Computed values

cubic GaN / PBE / volume 12.2 Å³/atom; vs measured: GaN (P63mc): volume 11.52 Å³/atom (diffraction)
Cd4BiAsCl2 (P3m1), 2 + 2 superlattice / PET-MAD-S 1.6 (machine-learned potential) / volume 31.8 Å³/atom
HfZrO4 (Pca2_1, #29), periodic 2/2 multilayer / PBEsol / mean distance from Zr to its 7 nearest neighbours 2.154 Å
Mg2CdZnS4 (C2/m, #12) / r2SCAN / lattice constant a 12.25 Å / lattice constant b 3.703 Å / lattice constant c 6.435 Å / density 4.098 g/cm³ / mean distance to the nearest neighbour 2.590 Å / β of the conventional cell 100.2 °
Co3Pd (Imm2, #44) / r2SCAN+rVV10 / net magnetic moment 1.45 μB/atom
In2PSb (P-4m2) / PBEsol / formation energy -0.09 eV/atom
rutile VO2 (P42/mnm) / PBEsol / density of states within about 0.4 eV of the Fermi level 0.537 states/eV per atom / spin polarisation near the Fermi level 71.40 % / largest spin moment on one atom 1.015 μB
WS2, sheet, two layers, parallel, S over W / PBEsol0 (remark: doubtful) / electron affinity 3.49 eV
NbW2CrAs2 (P4mm) / PBE / formation energy -0.05 eV/atom
Ba2TaSnO6 (Fm-3m, #225), periodic 1/1 multilayer / r2SCAN / density of states within about 0.4 eV of the Fermi level 0.169 states/eV per atom
PtSeTe, freestanding sheet, 180°-twisted bilayer, Te-on-Se stacking / HSEsol (remark: doubtful) / ionization energy 6.01 eV
CsTaS3 (P63mc) / PBE0 / theoretical band gap 1.97 eV